Nb2W2S5Te3 [No. 8], Cl_S (site 2 of 5), on 1 of 10 sublattice sites by r²SCAN+D3(BJ) => length of lattice vector a 26.39 angstrom, lattice constant b 3.372 angstrom, cell parameter along the c axis 5.791 angstrom, ⟨dNN⟩ (dopant site, 3-fold coordination) 2.459 angstrom, relative change in mean atomic volume -1.248 %
MoVS3Te [No. 187] by r²SCAN+D3(BJ) => length of lattice vector a 3.253 angstrom, cell parameter along the c axis 25.27 angstrom
In2Ga4Te3S3 [No. 8] by HSE06+D3 => length of lattice vector a 17.15 angstrom, lattice constant b 3.924 angstrom, cell parameter along the c axis 10.28 angstrom, calculated density 4.942 g/cm³, ⟨dNN⟩ 2.484 angstrom, angle β between the conventional lattice vectors a and c 106.4 deg
AsP [P21/m], Si substituting for As, 1 in 16 by rVV10 => length of lattice vector a 4.389 angstrom, lattice constant b 3.494 angstrom, cell parameter along the c axis 6.086 angstrom, ⟨dNN⟩ (dopant site, 3-fold coordination) 2.422 angstrom, relative change in mean atomic volume -1.242 %
Mg2Pb2SnS5 [R3m] by hybrid DFT (HSE06) => length of lattice vector a 3.966 angstrom, cell parameter along the c axis 49.65 angstrom, calculated density 5.465 g/cm³, ⟨dNN⟩ 2.770 angstrom, separation of the closest pair of atoms 2.673 angstrom
In2Ga3As4Sb [No. 22], Hg_In, on 1 of 6 sublattice sites by DFT (r2SCAN) => length of lattice vector a 5.860 angstrom, lattice constant b 5.865 angstrom, cell parameter along the c axis 30.30 angstrom, ⟨dNN⟩ (dopant site, 4-fold coordination) 2.684 angstrom, relative change in mean atomic volume -0.419 %
Hf2Cr3Si [No. 194] by DFT (r2SCAN) => length of lattice vector a 4.955 angstrom, cell parameter along the c axis 8.243 angstrom
Cs3TaO4 [No. 121] by hybrid DFT (HSE06) => length of lattice vector a 6.210 angstrom, cell parameter along the c axis 11.57 angstrom, calculated density 4.790 g/cm³, ⟨dNN⟩ 2.277 angstrom, separation of the closest pair of atoms 1.857 angstrom
AgCu7 [No. 123] by DFT (r2SCAN) => length of lattice vector a 2.618 angstrom, cell parameter along the c axis 14.25 angstrom, calculated density 9.397 g/cm³, ⟨dNN⟩ 2.524 angstrom, separation of the closest pair of atoms 2.510 angstrom
Cd3Zn2Se3Te2 [No. 1] by DFT (r2SCAN) => length of lattice vector a 4.314 angstrom, lattice constant b 6.098 angstrom, cell parameter along the c axis 11.48 angstrom
InGa7Se5S3 [No. 1] by r²SCAN+D3(BJ) => length of lattice vector a 3.725 angstrom, lattice constant b 6.449 angstrom, cell parameter along the c axis 16.41 angstrom
InGaSSe [No. 10], Mg_In, on 1 of 8 sublattice sites by DFT (PBEsol) => length of lattice vector a 4.419 angstrom, lattice constant b 3.841 angstrom, cell parameter along the c axis 10.51 angstrom, ⟨dNN⟩ (dopant site, 4-fold coordination) 2.647 angstrom, relative change in mean atomic volume -4.762 %
La5SnTe4 [I4/m], Y substituting for La (next to 1 Sn and 5 Te), 1 in 15 by DFT (r2SCAN) => length of lattice vector a 10.29 angstrom, cell parameter along the c axis 6.493 angstrom, ⟨dNN⟩ (dopant site, 6-fold coordination) 3.160 angstrom, relative change in mean atomic volume -0.979 %
InGaTe2, Pb_In in a sheet, on 1 of 9 sublattice sites by DFT (r2SCAN) => length of lattice vector a 4.219 angstrom, thickness d from the bottommost to the topmost atom 5.499 angstrom, ⟨dNN⟩ (dopant site, 4-fold coordination) 2.952 angstrom, change in the in-plane area per atom 0.468 %
MgAl2GeN4 [No. 6], As_N (next to 1 Al, 1 Ge and 2 Mg), on 1 of 16 sublattice sites by DFT (r2SCAN) => length of lattice vector a 5.163 angstrom, lattice constant b 3.168 angstrom, cell parameter along the c axis 5.651 angstrom, ⟨dNN⟩ (dopant site, 4-fold coordination) 2.299 angstrom, relative change in mean atomic volume 4.499 %
InSiTe3 [No. 162], Pt_In, on 1 of 6 sublattice sites by r²SCAN+D3(BJ) => length of lattice vector a 7.024 angstrom, cell parameter along the c axis 7.104 angstrom, ⟨dNN⟩ (dopant site, 6-fold coordination) 2.767 angstrom, relative change in mean atomic volume -2.785 %
Ba6Pt2Au [No. 162] by DFT (r2SCAN) => length of lattice vector a 8.026 angstrom, cell parameter along the c axis 7.675 angstrom
V2FeIr9 [No. 123] by DFT (PBEsol) (remark: not the ground state) => length of lattice vector a 3.789 angstrom, cell parameter along the c axis 11.37 angstrom
CaHCl2 [No. 2] by hybrid DFT (HSE06) => length of lattice vector a 4.131 angstrom, lattice constant b 7.159 angstrom, cell parameter along the c axis 9.226 angstrom
TaNbW2Co8 [P3m1], Fe substituting for Co (site 2 of 4), 1 in 24 by DFT (r2SCAN) => length of lattice vector a 4.757 angstrom, cell parameter along the c axis 7.729 angstrom, ⟨dNN⟩ (dopant site, 6-fold coordination) 2.388 angstrom, relative change in mean atomic volume 4.911 %
Y3Fe4Si4 [No. 121], Ti_Y, on 1 of 9 sublattice sites by DFT (r2SCAN) => length of lattice vector a 7.103 angstrom, cell parameter along the c axis 6.901 angstrom, ⟨dNN⟩ (dopant site, 8-fold coordination) 2.755 angstrom, relative change in mean atomic volume -1.740 %
Ba2Ca2PBiO [No. 107], Sr_Ba (6-fold site), on 1 of 10 sublattice sites by DFT (r2SCAN) => length of lattice vector a 4.778 angstrom, cell parameter along the c axis 17.50 angstrom, ⟨dNN⟩ (dopant site, 6-fold coordination) 3.330 angstrom, relative change in mean atomic volume -0.629 %
HfNb2TiO8 [Pm], F substituting for O (site 4 of 8), 1 in 16 by DFT (PBEsol) => length of lattice vector a 6.491 angstrom, lattice constant b 4.034 angstrom, cell parameter along the c axis 8.323 angstrom, ⟨dNN⟩ (dopant site, 3-fold coordination) 2.118 angstrom, relative change in mean atomic volume -0.018 %
Cs2KMoF6 [No. 225] by DFT (r2SCAN) => length of lattice vector a 9.198 angstrom [experiment: a = 9.21 Å (powder, X-ray diffraction)]
ZnAl2O4 spinel [Fd-3m], Ag substituting for Zn, 1 in 8 by DFT (r2SCAN) => length of lattice vector a 8.117 angstrom, ⟨dNN⟩ (dopant site, 4-fold coordination) 2.093 angstrom, relative change in mean atomic volume 1.427 %
Mg4Ga2N [No. 141] by DFT (r2SCAN) => length of lattice vector a 4.226 angstrom, cell parameter along the c axis 25.27 angstrom, calculated density 3.689 g/cm³, ⟨dNN⟩ 2.285 angstrom, separation of the closest pair of atoms 2.105 angstrom
Cd3PI3 [No. 6], As_P, on 1 of 4 sublattice sites by hybrid DFT (HSE06) => length of lattice vector a 7.451 angstrom, lattice constant b 4.501 angstrom, cell parameter along the c axis 7.868 angstrom, ⟨dNN⟩ (dopant site, 4-fold coordination) 2.577 angstrom, relative change in mean atomic volume 1.025 %
Ag4Hg2Ge2PS7 [No. 8], long dopant–dopant distance by DFT (r2SCAN) => length of lattice vector a 24.63 angstrom, lattice constant b 7.878 angstrom, cell parameter along the c axis 8.040 angstrom, closest separation of the P atom pair 5.834 angstrom
rhombohedral aluminum carbide by DFT (r2SCAN) => length of lattice vector a 3.337 angstrom, cell parameter along the c axis 24.95 angstrom [experiment: a = 3.338, c = 25.002 Å (powder X-ray diffraction)]
Sn2Ge3Se2Te3 [No. 160] by hybrid DFT (HSE06) => length of lattice vector a 4.190 angstrom, cell parameter along the c axis 54.77 angstrom, calculated density 5.958 g/cm³, ⟨dNN⟩ 2.832 angstrom, separation of the closest pair of atoms 2.710 angstrom
ZrPt6Ag [No. 123] by DFT (r2SCAN) => length of lattice vector a 3.994 angstrom, cell parameter along the c axis 7.997 angstrom
NaSr2TlCl6 [No. 146], Zn_Tl, on 1 of 4 sublattice sites by hybrid DFT (HSE06) => length of lattice vector a 7.432 angstrom, cell parameter along the c axis 19.85 angstrom, ⟨dNN⟩ (dopant site, 6-fold coordination) 3.116 angstrom, relative change in mean atomic volume -1.721 %